Relaxed structures from a DFT study of Se on N's site in BN (F-43m)

They can include metastable forms and reference structures, such as a clean host or a free molecule. Learned potentials proposed many of the starting structures, and made any amorphous part.

A periodic cell (B64N63Se, charge +1), relaxed in r2SCAN with forces of up to 0.44 eV/Å left:
128
Lattice="-7.2194 0 7.2194 0 7.2194 7.2194 -7.2194 7.2194 0" pbc="T T T"
B -3.615 1.806 1.808
B -5.411 3.602 1.808
B -1.83 3.635 1.81
B -3.581 5.386 1.809
B -0.156 1.959 1.958
B -5.258 7.062 1.958
N -2.713 2.71 2.71
N -4.507 4.505 2.709
N -6.305 6.273 2.748
N -8.163 8.131 2.748
B -5.41 1.806 3.605
B -1.83 1.807 3.637
B -3.609 3.609 3.61
B -0.002 3.634 3.635
B -5.411 5.386 3.638
B -1.805 5.413 3.611
B -7.221 7.215 3.633
B -3.583 7.216 3.637
B -5.411 9.026 3.634
N -4.506 2.71 4.504
N -6.318 4.51 4.512
N -2.708 4.511 4.51
N -8.123 6.314 4.514
N -4.507 6.312 4.517
N -9.925 8.12 4.511
N -6.316 8.12 4.513
N -8.124 9.93 4.518
B -5.41 3.635 5.388
B -1.805 3.609 5.414
B -7.219 5.416 5.418
B -3.609 5.413 5.415
B -0.002 5.387 5.389
B -9.021 7.218 5.418
B -5.411 7.216 5.42
B -1.831 7.214 5.389
B -10.801 9.025 5.389
B -7.22 9.025 5.419
B -3.611 9.022 5.418
B -5.414 10.825 5.417
N -6.308 2.749 6.274
N -8.122 4.513 6.314
N -4.506 4.517 6.312
N -9.923 6.313 6.314
N -6.315 6.316 6.316
N -2.713 6.311 6.312
N -11.69 8.129 6.274
N -8.12 8.121 6.316
N -4.512 8.12 6.316
N -9.919 9.93 6.311
N -6.317 9.925 6.316
N -8.124 11.722 6.311
B -5.262 1.956 7.064
B -0.152 7.066 7.066
B -7.22 3.632 7.219
B -9.02 5.415 7.22
B -5.41 5.419 7.217
B -1.829 5.386 7.217
B -10.804 7.216 7.218
B -7.218 7.218 7.22
B -3.614 7.216 7.217
B -9.019 9.025 7.217
B -5.415 9.023 7.22
B -1.827 9.023 7.219
B -7.22 10.823 7.219
B -3.611 10.825 7.219
B -10.803 10.852 7.218
B -5.412 12.61 7.217
N -8.164 2.748 8.129
N -9.925 4.51 8.119
N -6.314 4.516 8.121
N -11.688 6.273 8.129
N -8.12 6.316 8.121
N -4.511 6.316 8.121
Se -13.535 8.121 8.124
N -9.922 8.12 8.121
N -6.317 8.121 8.119
N -2.711 8.12 8.121
N -8.121 9.924 8.12
N -4.511 9.925 8.12
N -11.692 9.966 8.11
N -9.925 11.729 8.119
N -6.315 11.727 8.121
N -8.162 13.493 8.109
B -5.412 3.632 9.027
B -7.221 5.418 9.027
B -3.61 5.415 9.024
B -9.018 7.215 9.027
B -5.415 7.22 9.023
B -1.826 7.216 9.026
B -10.806 9.025 9.026
B -7.217 9.022 9.023
B -9.021 10.826 9.024
B -7.22 12.609 9.027
N -8.125 4.518 9.93
N -9.92 6.312 9.93
N -6.315 6.316 9.924
N -8.12 8.12 9.924
N -4.511 8.12 9.924
N -9.922 9.926 9.926
N -6.316 9.924 9.925
N -11.73 11.735 9.926
N -8.122 11.727 9.926
N -9.929 13.535 9.925
N -11.69 8.11 9.966
N -13.546 9.965 9.965
B -5.415 5.415 10.828
B -7.221 7.215 10.823
B -3.611 7.219 10.828
B -9.021 9.023 10.827
B -10.828 10.829 10.829
B -7.218 10.825 10.827
B -9.025 12.632 10.829
N -8.125 6.312 11.723
N -9.925 8.121 11.73
N -6.316 8.12 11.725
N -11.729 9.927 11.734
N -8.122 9.926 11.728
N -13.536 11.729 11.731
N -9.926 11.73 11.729
N -11.73 13.534 11.726
B -5.412 7.216 12.61
B -7.219 9.024 12.611
B -9.025 10.829 12.633
B -10.828 12.631 12.632
N -8.162 8.111 13.492
N -9.928 9.925 13.534
N -11.73 11.727 13.534
N -13.545 13.494 13.493

A periodic cell (B64N63Se, charge -1), relaxed in r2SCAN with forces of up to 0.28 eV/Å left:
128
Lattice="-7.2194 0 7.2194 0 7.2194 7.2194 -7.2194 7.2194 0" pbc="T T T"
B -3.615 1.806 1.812
B -5.411 3.604 1.811
B -1.823 3.629 1.818
B -3.588 5.392 1.818
B -0.164 1.964 1.974
B -5.249 7.057 1.975
N -2.716 2.709 2.708
N -4.508 4.501 2.708
N -6.309 6.274 2.748
N -8.164 8.126 2.749
B -5.408 1.808 3.6
B -1.823 1.811 3.629
B -3.613 3.605 3.604
B -0.005 3.627 3.626
B -9.021 5.417 3.606
B -5.406 5.393 3.628
B -7.227 7.211 3.622
B -3.59 7.211 3.629
B -5.406 9.029 3.625
N -4.507 2.71 4.498
N -6.314 4.511 4.511
N -2.707 4.51 4.511
N -8.123 6.314 4.517
N -4.51 6.313 4.52
N -9.925 8.123 4.51
N -6.317 8.119 4.516
N -8.122 9.929 4.52
B -3.59 1.813 5.398
B -9.022 3.607 5.419
B -5.401 3.627 5.399
B -10.829 5.414 5.418
B -7.221 5.415 5.422
B -3.615 5.418 5.423
B -0.011 5.394 5.399
B -9.021 7.216 5.422
B -5.408 7.215 5.426
B -1.824 7.206 5.398
B -7.223 9.027 5.426
B -3.613 9.024 5.421
B -9.017 10.823 5.423
B -5.411 10.826 5.421
N -6.312 2.749 6.27
N -8.123 4.515 6.313
N -4.506 4.521 6.311
N -9.921 6.313 6.314
N -6.318 6.316 6.316
N -2.718 6.311 6.313
N -11.686 8.124 6.269
N -8.12 8.118 6.316
N -4.512 8.123 6.317
N -9.914 9.93 6.311
N -6.315 9.926 6.316
N -8.124 11.718 6.312
B -5.234 1.979 7.04
B -0.18 7.042 7.04
B -7.227 3.622 7.21
B -3.593 3.625 7.21
B -9.02 5.415 7.216
B -5.406 5.42 7.212
B -1.82 5.394 7.209
B -10.815 7.212 7.21
B -7.22 7.216 7.217
B -3.618 7.212 7.213
B -9.015 9.029 7.212
B -5.413 9.025 7.217
B -1.818 9.028 7.209
B -7.224 10.821 7.214
B -3.612 10.825 7.215
N -8.165 2.747 8.127
N -9.926 4.51 8.123
N -6.314 4.513 8.119
N -11.688 6.274 8.128
N -8.12 6.315 8.12
N -4.512 6.315 8.123
Se -13.534 8.12 8.112
N -9.922 8.121 8.121
N -6.316 8.12 8.12
N -2.71 8.119 8.12
N -8.121 9.925 8.122
N -4.511 9.926 8.12
N -11.688 9.968 8.117
N -9.926 11.729 8.117
N -6.316 11.731 8.12
N -8.164 13.491 8.116
B -7.222 5.415 9.032
B -9.016 7.215 9.032
B -5.411 7.216 9.03
B -10.815 9.03 9.036
B -7.221 9.025 9.029
B -12.624 10.842 9.037
B -9.019 10.825 9.03
B -10.832 12.635 9.03
B -7.229 12.618 9.038
B -9.036 14.429 9.036
N -8.125 4.52 9.93
N -9.916 6.313 9.928
N -6.314 6.314 9.923
N -8.121 8.122 9.924
N -4.51 8.119 9.924
N -9.921 9.928 9.926
N -6.317 9.925 9.925
N -11.728 11.735 9.926
N -8.124 11.726 9.928
N -9.93 13.534 9.926
N -11.688 8.115 9.969
N -13.541 9.964 9.967
B -9.021 5.417 10.825
B -5.409 5.416 10.823
B -7.223 7.212 10.818
B -3.613 7.214 10.824
B -9.019 9.027 10.822
B -10.831 10.825 10.824
B -7.223 10.824 10.823
N -8.124 6.312 11.718
N -9.926 8.118 11.73
N -6.317 8.12 11.725
N -11.729 9.927 11.736
N -8.123 9.927 11.725
N -13.538 11.729 11.73
N -9.925 11.73 11.731
N -11.729 13.533 11.725
B -7.228 9.031 12.624
B -12.624 14.43 12.623
N -8.167 8.116 13.487
N -9.931 9.926 13.533
N -11.728 11.726 13.532
N -13.54 13.493 13.489
B -12.625 12.62 14.428

A periodic cell (B64N63Se, atomic moments summing to 0.4 μB), relaxed in r2SCAN with forces of up to 0.43 eV/Å left:
128
Lattice="-7.2194 0 7.2194 0 7.2194 7.2194 -7.2194 7.2194 0" pbc="T T T"
B -3.614 1.807 1.81
B -5.411 3.604 1.81
B -1.827 3.632 1.813
B -3.585 5.39 1.813
B -0.158 1.96 1.966
B -5.255 7.06 1.966
N -2.714 2.71 2.71
N -4.508 4.504 2.709
N -6.307 6.274 2.748
N -8.163 8.128 2.748
B -5.409 1.807 3.603
B -1.826 1.808 3.632
B -3.611 3.607 3.607
B -0.004 3.631 3.632
B -9.023 5.414 3.607
B -5.409 5.39 3.632
B -7.224 7.213 3.628
B -3.586 7.214 3.633
B -5.408 9.027 3.627
N -4.506 2.71 4.502
N -6.316 4.51 4.511
N -2.707 4.51 4.511
N -8.123 6.314 4.515
N -4.508 6.312 4.518
N -9.925 8.121 4.51
N -6.316 8.12 4.513
N -8.124 9.929 4.518
B -3.586 1.808 5.394
B -9.024 3.609 5.416
B -5.407 3.631 5.394
B -10.828 5.413 5.416
B -7.22 5.416 5.419
B -3.612 5.415 5.419
B -0.006 5.391 5.394
B -9.02 7.217 5.42
B -5.41 7.215 5.422
B -1.827 7.212 5.394
B -7.222 9.025 5.422
B -3.612 9.023 5.419
B -9.02 10.826 5.419
B -5.412 10.825 5.419
N -6.309 2.748 6.272
N -8.122 4.514 6.314
N -4.507 4.518 6.312
N -9.921 6.314 6.314
N -6.316 6.316 6.316
N -2.715 6.31 6.312
N -11.688 8.126 6.272
N -8.12 8.12 6.316
N -4.512 8.121 6.316
N -9.918 9.93 6.311
N -6.316 9.926 6.316
N -8.125 11.721 6.311
B -5.249 1.966 7.053
B -0.165 7.055 7.054
B -7.224 3.626 7.213
B -3.588 3.63 7.214
B -9.021 5.415 7.218
B -5.409 5.418 7.215
B -1.825 5.391 7.213
B -10.81 7.213 7.213
B -7.219 7.217 7.218
B -3.615 7.213 7.215
B -9.018 9.027 7.215
B -5.414 9.024 7.218
B -1.822 9.026 7.214
B -7.223 10.822 7.216
B -3.611 10.825 7.217
B -5.408 12.615 7.213
N -8.163 2.748 8.129
N -9.926 4.51 8.121
N -6.315 4.513 8.12
N -11.688 6.274 8.129
N -8.12 6.316 8.12
N -4.512 6.316 8.121
Se -13.534 8.121 8.118
N -9.923 8.12 8.121
N -6.316 8.12 8.12
N -2.71 8.12 8.121
N -8.121 9.925 8.12
N -4.512 9.925 8.12
N -11.689 9.967 8.113
N -9.925 11.73 8.118
N -6.316 11.729 8.12
N -8.163 13.493 8.113
B -5.408 3.626 9.032
B -7.221 5.417 9.029
B -3.612 5.415 9.027
B -9.018 7.215 9.029
B -5.413 7.218 9.026
B -1.821 7.213 9.031
B -10.811 9.028 9.032
B -7.219 9.024 9.026
B -9.02 10.825 9.027
B -7.224 12.614 9.032
N -8.125 4.518 9.929
N -9.918 6.312 9.929
N -6.316 6.315 9.924
N -8.121 8.12 9.924
N -4.511 8.12 9.924
N -9.922 9.926 9.926
N -6.316 9.925 9.925
N -11.729 11.734 9.926
N -8.122 11.726 9.926
N -9.93 13.534 9.926
N -11.689 8.112 9.967
N -13.544 9.966 9.966
B -9.022 5.414 10.827
B -5.412 5.415 10.826
B -7.222 7.214 10.822
B -3.612 7.216 10.825
B -9.02 9.024 10.825
B -10.829 10.827 10.827
B -7.221 10.825 10.825
N -8.125 6.312 11.721
N -9.925 8.119 11.73
N -6.316 8.12 11.726
N -11.729 9.926 11.734
N -8.123 9.926 11.726
N -13.537 11.73 11.731
N -9.926 11.73 11.73
N -11.729 13.533 11.726
B -5.408 7.213 12.617
B -7.224 9.028 12.618
N -8.164 8.114 13.49
N -9.929 9.925 13.533
N -11.729 11.726 13.533
N -13.543 13.494 13.491

A periodic cell (B140N139Se, charge +1), relaxed in r2SCAN with forces of up to 0.10 eV/Å left:
280
Lattice="0 -10.829 -7.2194 10.829 7.2194 0 7.2194 0 10.829" pbc="T T T"
Se 0.904 -9.925 -6.315
N 2.756 -8.074 -6.327
N 9.878 -4.559 -6.327
B 3.638 -9.022 -5.41
B 1.809 -7.192 -5.412
B 5.421 -7.216 -5.414
B 7.212 -5.417 -5.414
B 8.996 -3.611 -5.411
B 10.665 -1.64 -5.25
N 2.755 -9.938 -4.463
N 0.892 -8.073 -4.464
N 4.518 -8.12 -4.509
N 2.711 -6.311 -4.51
N 6.317 -6.316 -4.509
N 4.514 -4.509 -4.511
N 8.115 -4.512 -4.509
N 6.315 -2.706 -4.511
N 9.878 -2.695 -4.464
B 1.808 -9.02 -3.581
B 3.612 -7.217 -3.607
B 7.221 -7.22 -3.608
B 1.806 -5.408 -3.605
B 5.413 -5.414 -3.608
B 9.021 -5.415 -3.607
B 3.611 -3.609 -3.609
B 7.21 -3.608 -3.604
B 10.825 -3.611 -3.582
B 5.413 -1.804 -3.608
B 8.986 -1.796 -3.572
B 10.821 0.038 -3.571
N 2.709 -8.119 -2.701
N 6.32 -8.121 -2.705
N 4.512 -6.318 -2.707
N 8.122 -6.316 -2.707
N 2.71 -4.512 -2.706
N 6.314 -4.512 -2.706
N 9.924 -4.511 -2.703
N 4.512 -2.707 -2.705
N 8.104 -2.705 -2.691
N 11.73 -2.705 -2.702
N 6.314 -0.902 -2.704
N 9.917 -0.892 -2.692
N 8.117 0.905 -2.703
N 11.731 0.92 -2.69
B 3.614 -9.024 -1.798
B 5.416 -7.219 -1.806
B 3.611 -5.416 -1.804
B 7.219 -5.413 -1.806
B 10.829 -5.416 -1.799
B 1.806 -3.617 -1.807
B 5.413 -3.61 -1.803
B 9.019 -3.606 -1.798
B 12.636 -3.613 -1.798
B 3.612 -1.808 -1.805
B 7.21 -1.803 -1.794
B 10.823 -1.798 -1.795
B 5.42 -0.001 -1.806
B 9.016 0.007 -1.793
B 12.633 0.006 -1.795
B 7.217 1.805 -1.804
B 10.825 1.813 -1.794
N 4.513 -8.12 -0.902
N 8.124 -8.121 -0.904
N 2.708 -6.315 -0.899
N 6.317 -6.316 -0.905
N 9.927 -6.314 -0.906
N 4.513 -4.515 -0.902
N 8.121 -4.508 -0.905
N 11.731 -4.511 -0.903
N 2.71 -2.714 -0.902
N 6.314 -2.708 -0.897
N 9.925 -2.704 -0.901
N 13.533 -2.706 -0.905
N 0.892 -0.951 -0.949
N 4.516 -0.906 -0.901
N 8.117 -0.9 -0.896
N 11.73 -0.899 -0.9
N 6.316 0.901 -0.901
N 9.923 0.907 -0.896
N 8.116 2.704 -0.902
N 11.731 2.71 -0.897
N 9.917 4.498 -0.909
B 5.412 -9.024 -0.007
B 3.61 -7.218 0.002
B 7.221 -7.214 -0.009
B 5.417 -5.416 0
B 9.026 -5.404 -0.009
B 12.634 -5.414 -0.002
B 3.615 -3.619 0.002
B 7.221 -3.609 0.001
B 10.829 -3.605 0
B 14.431 -3.612 -0.009
B 1.808 -1.834 -0.001
B 5.421 -1.811 0.004
B 9.022 -1.802 0.004
B 12.632 -1.802 0.001
B 3.637 -0.005 -0.001
B 7.219 0 0.005
B 10.826 0.003 0.004
B 5.421 1.806 -0.003
B 9.02 1.804 0.004
B 12.633 1.804 0.004
B 7.21 3.601 -0.002
B 10.823 3.602 0
B 8.986 5.378 -0.007
N 6.317 -8.12 0.896
N 4.514 -6.317 0.903
N 8.125 -6.301 0.885
N 11.734 -6.313 0.898
N 2.708 -4.515 0.905
N 6.322 -4.515 0.902
N 9.929 -4.506 0.898
N 13.533 -4.512 0.897
N 4.528 -2.725 0.906
N 8.122 -2.707 0.903
N 11.732 -2.704 0.9
N 15.326 -2.707 0.885
N 2.755 -0.951 0.915
N 6.318 -0.904 0.907
N 9.926 -0.901 0.904
N 13.534 -0.9 0.901
N 4.518 0.9 0.905
N 8.119 0.902 0.906
N 11.73 0.904 0.904
N 6.314 2.704 0.904
N 9.923 2.706 0.905
N 8.104 4.496 0.903
N 11.731 4.506 0.905
B 7.218 -9.021 1.777
B 5.414 -7.217 1.802
B 9.034 -7.182 1.766
B 3.611 -5.416 1.806
B 7.224 -5.408 1.8
B 10.836 -5.403 1.797
B 5.426 -3.619 1.807
B 9.027 -3.606 1.803
B 12.633 -3.606 1.801
B 16.207 -3.617 1.767
B 3.647 -1.844 1.814
B 7.223 -1.807 1.808
B 10.829 -1.803 1.805
B 14.431 -1.803 1.799
B 5.424 -0.006 1.812
B 9.024 -0.001 1.807
B 12.631 0.001 1.805
B 7.22 1.802 1.808
B 10.827 1.802 1.807
B 9.018 3.601 1.807
B 12.638 3.6 1.811
B 10.825 5.387 1.81
B 1.969 -0.164 1.97
N 6.27 -9.937 2.659
N 8.135 -8.075 2.659
N 6.318 -6.313 2.705
N 9.937 -6.302 2.697
N 4.515 -4.516 2.708
N 8.126 -4.511 2.706
N 11.736 -4.506 2.704
N 15.328 -4.519 2.698
N 6.323 -2.712 2.71
N 9.928 -2.706 2.707
N 13.535 -2.705 2.704
N 4.527 -0.913 2.718
N 8.123 -0.903 2.709
N 11.731 -0.901 2.706
N 15.336 -0.899 2.704
N 6.319 0.9 2.711
N 9.926 0.901 2.709
N 13.534 0.903 2.706
N 8.12 2.705 2.71
N 11.73 2.705 2.709
N 9.923 4.507 2.711
N 13.544 4.497 2.717
N 11.741 6.27 2.755
B 9.19 -8.861 3.446
B 7.218 -7.192 3.605
B 10.868 -7.182 3.602
B 5.413 -5.41 3.609
B 9.031 -5.405 3.604
B 12.642 -5.404 3.606
B 7.224 -3.61 3.61
B 10.832 -3.606 3.607
B 14.431 -3.61 3.604
B 5.426 -1.813 3.617
B 9.026 -1.806 3.61
B 12.632 -1.803 3.607
B 16.216 -1.8 3.605
B 3.648 -0.008 3.648
B 7.223 -0.003 3.613
B 10.829 0 3.61
B 14.43 0.005 3.608
B 5.424 1.804 3.616
B 9.024 1.802 3.611
B 12.633 1.803 3.611
B 10.828 3.601 3.615
B 14.444 3.6 3.616
B 12.64 5.377 3.648
N 8.124 -6.312 4.511
N 11.749 -6.3 4.511
N 6.318 -4.513 4.512
N 9.93 -4.51 4.511
N 13.539 -4.507 4.512
N 4.516 -2.713 4.515
N 8.125 -2.71 4.513
N 11.733 -2.706 4.51
N 15.335 -2.705 4.512
N 6.323 -0.906 4.517
N 9.928 -0.904 4.512
N 13.534 -0.901 4.511
N 17.099 -0.855 4.522
N 4.529 0.901 4.53
N 8.123 0.9 4.514
N 11.731 0.902 4.512
N 15.326 0.918 4.511
N 9.926 2.705 4.513
N 13.534 2.707 4.514
N 11.731 4.497 4.528
N 13.544 6.308 4.526
B 7.216 -5.408 5.416
B 10.835 -5.405 5.414
B 5.415 -3.613 5.415
B 9.027 -3.61 5.412
B 12.633 -3.606 5.414
B 7.223 -1.809 5.414
B 10.831 -1.805 5.412
B 14.429 -1.799 5.418
B 5.425 -0.004 5.423
B 9.027 -0.003 5.413
B 12.633 0.001 5.413
B 16.206 0.038 5.421
B 7.223 1.804 5.414
B 10.831 1.803 5.414
B 14.431 1.812 5.415
B 9.026 3.611 5.413
B 12.634 3.602 5.422
B 14.444 5.407 5.422
N 8.123 -4.516 6.314
N 6.317 -2.713 6.314
N 9.93 -2.709 6.315
N 8.125 -0.906 6.316
N 11.733 -0.904 6.315
N 15.327 -0.893 6.325
N 6.322 0.902 6.32
N 9.929 0.901 6.315
N 13.536 0.904 6.315
N 17.138 0.915 6.325
N 11.733 2.705 6.317
N 15.338 2.709 6.318
N 13.537 4.509 6.319
N 15.342 6.313 6.317
B 7.218 -3.619 7.212
B 9.026 -1.812 7.212
B 7.219 -0.006 7.212
B 10.835 -0.002 7.211
B 14.43 0.006 7.225
B 9.031 1.808 7.21
B 12.641 1.805 7.212
B 16.236 1.812 7.224
B 10.835 3.615 7.211
B 14.438 3.609 7.219
B 16.24 5.406 7.212
N 8.122 -2.725 8.107
N 6.31 -0.912 8.109
N 9.93 -0.906 8.117
N 8.124 0.901 8.116
N 11.747 0.901 8.107
N 9.936 2.715 8.107
N 13.538 2.708 8.119
N 17.142 2.707 8.123
N 15.338 4.509 8.119
B 7.213 -1.843 8.988
B 9.029 -0.005 8.997
B 10.867 1.811 8.987
B 12.641 3.614 9.017
B 16.236 3.602 9.021
B 14.431 5.411 9.016
N 9.975 0.912 9.88
N 11.745 2.715 9.918
N 13.536 4.513 9.923
B 17.885 7.055 10.666

A periodic cell (B64N63Se, charge +1), relaxed in HSE06 with forces of up to 0.10 eV/Å left:
128
Lattice="-7.2194 0 7.2194 0 7.2194 7.2194 -7.2194 7.2194 0" pbc="T T T"
B -3.615 1.806 1.808
B -5.411 3.602 1.808
B -1.831 3.635 1.81
B -3.582 5.386 1.81
B -0.162 1.966 1.966
B -5.251 7.055 1.966
N -2.714 2.71 2.71
N -4.507 4.503 2.71
N -6.306 6.272 2.748
N -8.164 8.131 2.749
B -5.411 1.806 3.604
B -1.831 1.808 3.637
B -3.609 3.609 3.611
B -0.003 3.635 3.637
B -5.41 5.386 3.637
B -1.805 5.413 3.611
B -7.22 7.216 3.633
B -3.582 7.214 3.637
B -5.412 9.024 3.633
N -4.507 2.71 4.504
N -6.317 4.51 4.511
N -2.707 4.511 4.511
N -8.122 6.315 4.514
N -4.507 6.311 4.518
N -9.926 8.12 4.511
N -6.316 8.12 4.515
N -8.125 9.929 4.518
B -3.582 1.807 5.389
B -5.41 3.635 5.388
B -1.805 3.609 5.415
B -7.218 5.416 5.417
B -3.609 5.413 5.415
B -0.003 5.387 5.389
B -9.021 7.218 5.417
B -5.411 7.215 5.42
B -1.831 7.214 5.389
B -7.221 9.025 5.42
B -3.611 9.022 5.417
B -5.414 10.825 5.417
N -6.307 2.749 6.273
N -8.122 4.514 6.314
N -4.507 4.518 6.311
N -9.923 6.314 6.314
N -6.316 6.316 6.316
N -2.714 6.311 6.311
N -11.688 8.129 6.273
N -8.12 8.121 6.316
N -4.512 8.12 6.316
N -9.919 9.929 6.311
N -6.316 9.925 6.316
N -8.125 11.722 6.311
B -5.254 1.964 7.058
B -0.159 7.058 7.058
B -7.22 3.632 7.218
B -3.582 3.635 7.216
B -9.021 5.415 7.22
B -5.411 5.419 7.217
B -1.83 5.387 7.216
B -10.805 7.216 7.218
B -7.218 7.219 7.22
B -3.614 7.215 7.217
B -9.018 9.025 7.217
B -5.415 9.022 7.221
B -1.828 9.024 7.218
B -7.221 10.822 7.218
B -3.611 10.825 7.22
B -5.412 12.609 7.218
N -8.164 2.749 8.129
N -9.926 4.511 8.119
N -6.316 4.516 8.12
N -11.688 6.272 8.129
N -8.12 6.316 8.12
N -4.512 6.316 8.12
Se -13.535 8.121 8.124
N -9.921 8.12 8.121
N -6.316 8.12 8.12
N -2.712 8.12 8.12
N -8.12 9.924 8.12
N -4.512 9.925 8.12
N -11.688 9.968 8.11
N -9.925 11.73 8.12
N -6.316 11.725 8.12
N -8.163 13.492 8.11
B -5.412 3.631 9.026
B -7.221 5.418 9.027
B -3.611 5.415 9.024
B -9.018 7.215 9.027
B -5.415 7.219 9.023
B -1.827 7.217 9.026
B -10.805 9.024 9.026
B -7.218 9.022 9.023
B -9.021 10.825 9.024
B -7.22 12.609 9.026
N -8.125 4.518 9.93
N -9.919 6.311 9.93
N -6.316 6.316 9.924
N -8.12 8.12 9.924
N -4.512 8.12 9.924
N -9.922 9.926 9.926
N -6.316 9.924 9.924
N -11.73 11.734 9.925
N -8.122 11.727 9.926
N -9.929 13.535 9.925
N -11.687 8.11 9.968
N -13.546 9.968 9.968
B -5.415 5.415 10.827
B -7.221 7.215 10.824
B -3.611 7.219 10.827
B -9.021 9.022 10.827
B -10.827 10.828 10.83
B -7.218 10.825 10.827
B -9.024 12.632 10.83
N -8.125 6.311 11.723
N -9.925 8.121 11.73
N -6.316 8.12 11.725
N -11.729 9.926 11.733
N -8.121 9.926 11.727
N -13.535 11.73 11.73
N -9.926 11.73 11.729
N -11.73 13.534 11.726
B -5.412 7.216 12.61
B -7.22 9.024 12.61
B -9.024 10.829 12.633
B -10.827 12.631 12.633
N -8.163 8.111 13.491
N -9.928 9.926 13.534
N -11.73 11.727 13.534
N -13.544 13.493 13.492

A periodic cell (B64N63Se, net moment 1 μB), relaxed in HSE06:
128
Lattice="-7.2194 0 7.2194 0 7.2194 7.2194 -7.2194 7.2194 0" pbc="T T T"
B -3.615 1.806 1.81
B -5.411 3.604 1.81
B -1.828 3.632 1.814
B -3.584 5.389 1.814
B -0.166 1.968 1.974
B -5.247 7.053 1.974
N -2.715 2.71 2.71
N -4.508 4.503 2.709
N -6.308 6.273 2.749
N -8.164 8.128 2.75
B -5.409 1.807 3.602
B -1.827 1.809 3.633
B -3.611 3.607 3.607
B -0.005 3.632 3.633
B -9.022 5.414 3.607
B -5.408 5.389 3.633
B -7.223 7.213 3.629
B -3.585 7.213 3.633
B -5.409 9.027 3.628
N -4.506 2.71 4.501
N -6.316 4.51 4.511
N -2.706 4.511 4.511
N -8.123 6.314 4.516
N -4.508 6.312 4.519
N -9.926 8.121 4.511
N -6.316 8.12 4.515
N -8.124 9.929 4.519
B -3.586 1.81 5.393
B -9.023 3.608 5.416
B -5.406 3.632 5.393
B -10.828 5.413 5.416
B -7.219 5.415 5.42
B -3.612 5.415 5.419
B -0.007 5.39 5.393
B -9.02 7.218 5.42
B -5.41 7.215 5.423
B -1.827 7.211 5.393
B -7.222 9.026 5.423
B -3.612 9.022 5.42
B -9.02 10.826 5.419
B -5.413 10.825 5.42
N -6.309 2.749 6.27
N -8.122 4.514 6.314
N -4.507 4.519 6.311
N -9.921 6.314 6.314
N -6.316 6.316 6.316
N -2.716 6.311 6.311
N -11.687 8.127 6.271
N -8.12 8.12 6.316
N -4.512 8.121 6.317
N -9.917 9.93 6.311
N -6.316 9.925 6.316
N -8.125 11.721 6.311
B -5.242 1.973 7.047
B -0.171 7.049 7.048
B -7.223 3.627 7.214
B -3.587 3.631 7.213
B -9.02 5.415 7.218
B -5.409 5.418 7.215
B -1.826 5.39 7.213
B -10.809 7.214 7.214
B -7.219 7.218 7.219
B -3.616 7.213 7.215
B -9.017 9.027 7.215
B -5.414 9.023 7.219
B -1.823 9.026 7.214
B -7.223 10.822 7.215
B -3.612 10.825 7.218
B -5.409 12.615 7.213
N -8.164 2.748 8.129
N -9.926 4.511 8.12
N -6.316 4.513 8.12
N -11.687 6.273 8.129
N -8.12 6.316 8.12
N -4.512 6.316 8.121
Se -13.534 8.121 8.119
N -9.922 8.12 8.12
N -6.316 8.12 8.12
N -2.711 8.12 8.12
N -8.12 9.925 8.121
N -4.512 9.925 8.12
N -11.687 9.968 8.112
N -9.926 11.73 8.119
N -6.316 11.727 8.12
N -8.164 13.492 8.112
B -5.408 3.627 9.032
B -7.222 5.417 9.029
B -3.612 5.415 9.027
B -9.017 7.215 9.029
B -5.413 7.217 9.026
B -1.822 7.214 9.031
B -10.809 9.027 9.031
B -7.219 9.023 9.026
B -9.02 10.825 9.027
B -7.224 12.613 9.031
N -8.125 4.518 9.929
N -9.917 6.312 9.929
N -6.316 6.315 9.924
N -8.12 8.12 9.924
N -4.512 8.12 9.924
N -9.921 9.927 9.926
N -6.316 9.925 9.924
N -11.729 11.734 9.926
N -8.122 11.726 9.926
N -9.93 13.534 9.926
N -11.687 8.113 9.968
N -13.544 9.967 9.968
B -9.022 5.414 10.827
B -5.412 5.416 10.825
B -7.223 7.214 10.821
B -3.613 7.217 10.825
B -9.02 9.024 10.825
B -10.829 10.827 10.827
B -7.22 10.825 10.825
N -8.125 6.311 11.72
N -9.925 8.12 11.73
N -6.316 8.12 11.724
N -11.729 9.926 11.735
N -8.122 9.926 11.726
N -13.536 11.73 11.73
N -9.926 11.73 11.73
N -11.729 13.533 11.726
B -5.408 7.214 12.616
B -7.224 9.027 12.616
N -8.165 8.114 13.489
N -9.93 9.926 13.533
N -11.729 11.726 13.534
N -13.543 13.493 13.49
